DFT results

D019 Ti₃Ga (P6₃/mmc, no. 194) was studied in phonons alone in r2SCAN, at 300 K, where its mean free path of electrons at 300 K in r2SCAN equals 4.9 nm.
Within r2SCAN, for the best-conducting or the mean polarisation, Ta₂Nb (I4/mmm, no. 139) is found to have an energy of the lowest plasmon for the best-conducting or the mean polarisation of 13.82 eV.
LiCu2S2 (P-4m2) was studied in PBEsol, where its phonon-limited resistivity at 300 K equals 38.7 μΩ cm.
Within r²SCAN, KTi3Bi5 (P6/mmm) is found to have an energy of formation of -0.34 eV/atom.
Within r²SCAN, barium carbonate (R3m, no. 160) (remark: without LO-TO splitting) is found to have a top optical phonon of 1412 cm-1. Measurements on BaCO3 (Pnma) find a highest zone-centre phonon of 1520 cm⁻¹ (unpolarised Raman).
huanzalaite (magnesium wolframate) was studied in the Bethe-Salpeter equation (on r2SCAN's bands), where its binding energy of the lowest singlet exciton by the Bethe-Salpeter equation equals 1.190 eV, its height of the first bright exciton above the lowest singlet equals 136 meV, its separation of the lowest singlet from the first that isn't dark equals 136 meV, its total oscillator strength of the first bright exciton equals 1.34 per nm³, its best-polarised oscillator strength of the first bright exciton equals 4.0 per nm³ and its height of the lowest singlet exciton above the lowest triplet equals 280.9 meV.
CaMgGaP₂ (R3̄m, no. 166) was studied in r2SCAN+rVV10, where its volume equals 21.2 Å³/atom.
Within r²SCAN, Ca₂PCl (R3̄m, no. 166) is found to have a density of 2.39 g/cm³.